First-principles data

crystal & space group & theory & remark & energy of formation [eV/atom] & experimental value \\
\hline
LaNi$_{2}$As$_{2}$ & I4/mmm, tetragonal & PBEsol & - & -0.87 & - \\
CaCd$_{2}$AsBi & P3m1, trigonal & LDA & - & -0.47 & - \\
Cs$_{2}$BrCl & P4/mmm, tetragonal & optB88-vdW & - & -2.18 & - \\
CoPdCu & P-3m1, trigonal & r2SCAN & doubtful: it includes the strain energy of another functional's geometry & 0.09 & - \\
VWMo2S8 & P3m1 & PET-OMat-S (machine-learned potential) & doubtful: it includes the strain energy of another functional's geometry & -0.85 & - \\
YZnPb & Imma, orthorhombic & PET-OMat-S (machine-learned potential) & - & -0.26 & - \\
AuGaTe$_{2}$ & I4/mcm, tetragonal & LDA & doubtful: it includes the strain energy of another functional's geometry & 0.11 & - \\
WGeO$_{4}$ & P2$_{1}$3, cubic & r2SCAN & - & -1.89 & - \\
SrCaAsI & Pmm2, orthorhombic & PET-OMat-S (machine-learned potential) & - & -1.17 & - \\
K$_{6}$TiCrO$_{7}$ & Pc, monoclinic & PBE+U & - & -2.25 & - \\
Li$_{4}$MgCdO$_{4}$ & C2/m, monoclinic & MACE-MPA-0 (machine-learned potential) & - & -1.85 & - \\
Pt$_{2}$Ni$_{6}$GeSi$_{7}$ & Pm, monoclinic & SevenNet-0 (machine-learned potential) & - & -0.52 & - \\
Pb$_{3}$HfTi$_{2}$O$_{9}$ & Cmmm, orthorhombic & LDA & - & -2.74 & - \\
Ba$_{2}$SnTiO$_{6}$ & Amm2, orthorhombic & r2SCAN & - & -2.95 & - \\
Co3InFeO6 & Cm & PBE+U & - & -1.55 & - \\
SrCaTi$_{2}$O$_{6}$ & Imm2, orthorhombic & r2SCAN & - & -3.48 & - \\
Au$_{3}$In$_{3}$N$_{2}$As$_{2}$ & P4mm, tetragonal & PBEsol & - & 0.50 & - \\
GaP & P63/mmc & LDA & - & -0.02 & GaP (F-43m): formation enthalpy -103.2 kJ/mol, or -0.5348 eV/atom (298 K, tin solution calorimetry) \\
silicon(IV) oxide (SiO$_{2}$) & Cmcm, orthorhombic & LDA & - & -3.13 & SiO2 (P3221): formation enthalpy -910.6 kJ/mol, or -3.146 eV/atom (298.15 K, CODATA key value) \\
In2GaPSb2 & I-4m2 & revTPSS & - & -0.06 & - \\
PdPtGeSi & Pm, monoclinic & PBEsol & - & -0.59 & - \\
InGaSeTe & R3m, rhombohedral & PBEsol+D3(BJ) & - & -0.30 & - \\
Y$_{3}$Sc$_{2}$GaN$_{6}$ & Cm, monoclinic & r2SCAN & - & -1.70 & - \\
NbSnS$_{4}$ & P-6m2, hexagonal & rVV10 & - & -0.66 & - \\